According to PBEsol, Cd2La3In (space group P4/mmm) has an E_form of -0.37 eV per atom.
At the PET-MAD-S 1.6 (machine-learned potential) level, the lithium hafnium phosphide Li₂HfP₂ (space group P3̄m1) shows an E_form of -1.08 eV per atom.
According to r²SCAN+D3(BJ)-ATM, V₄SiC₂P (space group P6̄m2) has an E_form of -0.72 eV per atom.
At the r2SCAN level, ScZn₂SbSO₅ (space group P1) shows an E_form of -1.90 eV per atom.
According to LDA, the francium gold selenide FrAuSe (space group Cmcm) has an E_form of -0.66 eV per atom.
At the PBEsol level, HfCrAg intermetallic (space group P4/nmm) shows an E_form of 0.00 eV per atom.
At the SOGGA level, InGa₃P₂Sb₂ (space group R3m) shows an E_form of -0.08 eV per atom.
At the r2SCAN level, Zn₃Sc₂Os intermetallic (space group P4/mmm) shows an E_form of -0.34 eV per atom.
According to BEEF-vdW, the indium gallium aluminum antimonide In₂Ga₂AlSb₅ (space group R3m) has an E_form of -0.12 eV per atom.
According to PBEsol, In3GaN2As2 (space group Cm) has an E_form of -0.03 eV per atom.
According to mBEEF, FeNiAl₂ intermetallic (space group P4/mmm) has an E_form of -0.60 eV per atom. Experimentally, AlFe0.5Ni0.5 (alloy, Pm-3m) has a formation enthalpy of -89 kJ/mol (high-temperature direct synthesis calorimetry).
At the r²SCAN+D3(BJ) level, the scandium antimonide Sc₃Sb (space group Pm3̄n) shows an E_form of -0.58 eV per atom.
At the r²SCAN+SOC level, AgHg₂InSe₂S₂ (space group Cm) shows an E_form of -0.39 eV per atom.
According to rMS-RPBEl, CrPd2Ni3P3 (space group Amm2) has an E_form of -0.49 eV per atom.
According to r²SCAN+rVV10, Zr3Nb3Ir2 (space group R32) (remark: doubtful: it includes the strain energy of another functional's geometry) has an E_form of -0.48 eV per atom.
According to N12, Y₂Au₃Zn intermetallic (space group R3̄m) has an E_form of -0.51 eV per atom.
At the r2SCAN level, CuZn₂Ga intermetallic (space group P6₃/mmc) shows an E_form of -0.01 eV per atom.
At the r2SCAN level, NbNiAl intermetallic (space group F4̄3m) shows an E_form of -0.41 eV per atom.
At the vdW-DF-cx level, the magnesium gold antimonide Mg₂Au₃Sb (space group P3̄m1) shows an E_form of -0.36 eV per atom.
According to PBEsol+D3, LaAu2ZnGe (space group I-4m2) has an E_form of -0.61 eV per atom.
At the PBEsol level, Ag2HgGeSe4 (space group I-42m) shows an E_form of -0.02 eV per atom.
At the LDA level, HfAuMg₂ intermetallic (space group F4̄3m) shows an E_form of -0.25 eV per atom.
According to PET-OMat-S (machine-learned potential), the tungsten titanium carbide W₃TiC₄ (space group Pmm2) has an E_form of -0.21 eV per atom.
At the LDA level, PdPt₅ intermetallic (space group C2/m) shows an E_form of -0.02 eV per atom.